{"compound": "pyrite-type SiAs2", "space_group": "Pa-3", "expt.": "volume 18.21 Å³/atom (diffraction)", "method": "RPBE", "atomic volume [Å^3/atom]": 19}
{"compound": "Ti₂SnC MAX phase", "method": "r²SCAN0", "atomic volume [Å^3/atom]": 15}
{"compound": "scheelite LiLuF₄", "method": "PBEsol", "atomic volume [Å^3/atom]": 11}
{"compound": "rock-salt EuSe", "space_group": "Fm3̄m", "expt.": "volume 29.66 Å³/atom (diffraction)", "method": "r²SCANh", "atomic volume [Å^3/atom]": 29}
{"compound": "CaC2-type BaC₂", "method": "BEEF-vdW", "atomic volume [Å^3/atom]": 24}
{"compound": "CeRu₂Si₂", "space_group": "I4/mmm", "expt.": "volume 17.15 Å³/atom (diffraction)", "method": "optB88-vdW", "atomic volume [Å^3/atom]": 17}
{"compound": "Au₂HfAl", "space_group": "Fm3̄m", "method": "PET-MAD (a learned potential that was trained on r²SCAN), at its own relaxed structure and not DFT's", "atomic volume [Å^3/atom]": 18}
{"compound": "hambergite (Be₂(BO₃)(OH))", "expt.": "volume 8.25 Å³/atom (diffraction)", "method": "HSEsol", "atomic volume [Å^3/atom]": 8}
{"compound": "C15 CePt₂", "method": "PBE0", "atomic volume [Å^3/atom]": 20}
{"compound": "TmAu₂", "space_group": "I4/mmm", "expt.": "volume 19.69 Å³/atom (diffraction)", "method": "PBE", "atomic volume [Å^3/atom]": 21}
{"compound": "Rh₂VSn", "space_group": "I4/mmm", "expt.": "volume 15.04 Å³/atom (diffraction)", "method": "r²SCAN+rVV10", "atomic volume [Å^3/atom]": 15}
{"compound": "SiI₄", "space_group": "Pa3̄", "expt.": "volume 42.98 Å³/atom (diffraction)", "method": "HSEsol", "atomic volume [Å^3/atom]": 44}
{"compound": "WTe₂", "space_group": "Pmn2₁", "method": "PBE0", "atomic volume [Å^3/atom]": 29}
{"compound": "palmierite-type Sr₃(PO₄)₂", "expt.": "volume 12.69 Å³/atom (diffraction)", "method": "HSE06+D3", "atomic volume [Å^3/atom]": 12}
{"compound": "rock-salt EuO", "expt.": "volume 17.01 Å³/atom (diffraction)", "method": "r²SCAN+rVV10", "atomic volume [Å^3/atom]": 16}
{"compound": "Sr2PbO4-type Cd₂SnO₄", "expt.": "volume 12.51 Å³/atom (diffraction)", "method": "r²SCAN+D3", "atomic volume [Å^3/atom]": 13}
{"compound": "Sc₅Ga₃", "space_group": "P6₃/mcm", "method": "r²SCAN", "atomic volume [Å^3/atom]": 21}
{"compound": "Ta₂AlC MAX phase", "space_group": "P6₃/mmc", "method": "PBE+D3", "atomic volume [Å^3/atom]": 14}
{"compound": "Cu₂SnS₃", "space_group": "Cc", "expt.": "volume 20.06 Å³/atom (293 K, diffraction)", "method": "optB86b-vdW", "atomic volume [Å^3/atom]": 20}
{"compound": "orthorhombic CuGeO₃", "space_group": "Pmma", "expt.": "volume 11.98 Å³/atom (diffraction)", "method": "revPBE", "remark": "it relaxed far from the starting structure", "atomic volume [Å^3/atom]": 20}
{"compound": "Laves phase RbBi₂", "method": "PBEsol", "atomic volume [Å^3/atom]": 36}
{"compound": "monoclinic double perovskite Sr₂YNbO₆", "expt.": "volume 14.05 Å³/atom (293 K, diffraction)", "method": "HSE06", "atomic volume [Å^3/atom]": 14}
{"compound": "SbO2", "space_group": "Pna21", "expt.": "volume 12.90 Å³/atom (diffraction)", "method": "r²SCAN+D3", "atomic volume [Å^3/atom]": 13}
{"compound": "MAX-phase Ti₂GeC", "method": "rev-vdW-DF2", "atomic volume [Å^3/atom]": 13}